Calculated properties

Within r²SCAN+D3(BJ), FrKCl₂ in R3̄m, #166 is found to have a calculated band gap of 5.16 eV.
ordered TaGe₀.₂₅Sn₀.₇₅ in Cm, #8 was studied in r2SCAN, where its density of states within about 0.2 eV of the Fermi energy equals 0.668 states/eV per atom.
Within HSE06, V₃Al in P4/mmm, #123 (-2.4% biaxial strain in the (100) plane, other dimensions held) is found to have a density of states within about 0.2 eV of the Fermi energy of 0.555 states/eV per atom, a Fermi velocity averaged over the Fermi surface of 3.327 10⁵ m/s, an E_strained − E_unstrained of 20.91 meV per atom and an average in-plane stress (σxx + σyy)/2 (tensile > 0) of -10.83 GPa.
CuAlTe2 in I-42d (-1.5% biaxial strain in the (100) plane) was studied in r2SCAN, where its lowest optical-branch frequency at the BZ center (negative for an imaginary mode) equals 59.46 1/cm.
Within PET-OMat-S (machine-learned potential), Cu₂AuSn₂ in P3m1, #156 is found to have a bulk elastic modulus of 82 GPa.
CaAg₂Sn in P4/mmm, #123 was studied in PET-OMat-S (machine-learned potential), where its lowest optical-branch frequency at the BZ center (negative for an imaginary mode) equals 48.77 1/cm.
Within MS-B86bl, K₂PdCl₄ in P4/mmm, #123 is found to have a calculated band gap of 1.90 eV. When K2PdCl4 (P4/mmm) is measured, the optical gap is 1.83 eV (single crystal, 8 K, optical absorption).
Within BLYP, LaScAg₂F₈ in I4/mmm, #139 is found to have an average electron effective mass of 0.59 m₀.
Within r2SCAN, ordered Sn₀.₃₇₅Ge₀.₂₅Si₀.₃₇₅ in P3m1, #156 (at 1.5 GPa) (remark: without LO-TO splitting) is found to have a top zone-centre optical mode of 381 1/cm.
HfSnSe₂Te₂ in P3̄m1, #164 (-1.2% uniaxial strain along [0001]) was studied in r2SCAN, where its density of states within about 0.2 eV of the Fermi energy equals 0.134 states/eV per atom.
Within PBEsol, ordered Mg₀.₂Cd₀.₈Te in I4̄, #82 is found to have a ΘD (elastic) of 162.9 K.
Within BEEF-vdW, WVSi₂ in P6̄m2, #187 is found to have a formation energy of -0.15 eV per atom.
Pt₂AuCu in P4/mmm, #123 was studied in PBEsol, where its density of states within about 0.2 eV of the Fermi energy equals 0.952 states/eV per atom, its Fermi velocity averaged over the Fermi surface equals 4.097 10⁵ m/s, its G_Hill equals 52.20 GPa, its Young's modulus (Voigt–Reuss–Hill average) equals 145.4 GPa, its single-crystal elastic constant C11 equals 319.9 GPa and its single-crystal elastic constant C12 equals 179.2 GPa.
Within PET-OMat-S (machine-learned potential), HfTi₂Ru in P4/mmm, #123 is found to have a formation energy of -0.34 eV per atom.
MgTa2O6 in Imm2 was studied in PBEsol, where its total (electronic + ionic) dielectric constant equals 82.8. Experimentally, MgTa2O6 (P42/mnm) has a static permittivity of 28 (ceramic, 298 K).
Within HSE06, ordered Cd₁.₅Zn₀.₅CuO₃ in C2, #5 is found to have a max. atomic spin moment ms of 0.768 Bohr magnetons.